Q: What does r2SCAN give for rhombohedral TaW2N3 [R32, #155] (with the lattice vectors of TaV2N3)?
A: The elastic constant C33 is 1118 GPa, the elastic constant C44 is 265.7 GPa, the Poisson's ratio (Voigt–Reuss–Hill average) is 0.298, the longitudinal acoustic velocity (polycrystalline average) is 7.435 km s⁻¹, the polycrystalline transverse sound velocity is 3.989 km s⁻¹ and the θ_D^el is 629.8 K.

Q: What does r2SCAN give for orthorhombic BaIrGa2 [Cmcm, #63] (remark: doubtful)?
A: The unit-cell edge length b is 12.05 Å.

Task: estimate the PBEsol+D3(BJ) result for Al4SiC4 [P63mc].
Answer: calculated energy gap 1.0 eV
When it is measured, the band gap is 2.4 eV (hexagonal, single crystal, UV-Vis-NIR transmittance).

Q: What does SCAN+rVV10 give for tetragonal Ti2AuAg [I4/mmm, #139] (remark: doubtful: it includes the strain energy of another functional's geometry)?
A: The total energy with respect to the Pmma structure is 89.84 meV/atom.